Computed values

[GGA-PBE] rutile molybdenum(IV) oxide [#136], under uniaxial strain of +1.2% in the [001] direction: lattice constant a = 4.648 Å, lattice constant c = 3.235 Å, density = 6.080 g/cm³, mean distance to the nearest neighbour = 2.010 Å, shortest distance from Mo to its first shell of neighbours = 2.010 Å, longest distance from Mo to its first shell of neighbours = 2.061 Å; vs measured: unstrained MoO2 (P42/mnm): a = 4.847, c = 2.814 Å (diffraction); unstrained MoO2 (distorted rutile, P21/c): density = 6.47 g/cm³
[r²SCAN] NbW2CN2 [P3m1], at 8 GPa: lattice constant a = 3.053 Å, lattice constant c = 18.11 Å, density = 11.37 g/cm³, mean distance to the nearest neighbour = 1.952 Å, shortest distance from C to its first shell of neighbours = 1.944 Å, longest distance from C to its first shell of neighbours = 2.037 Å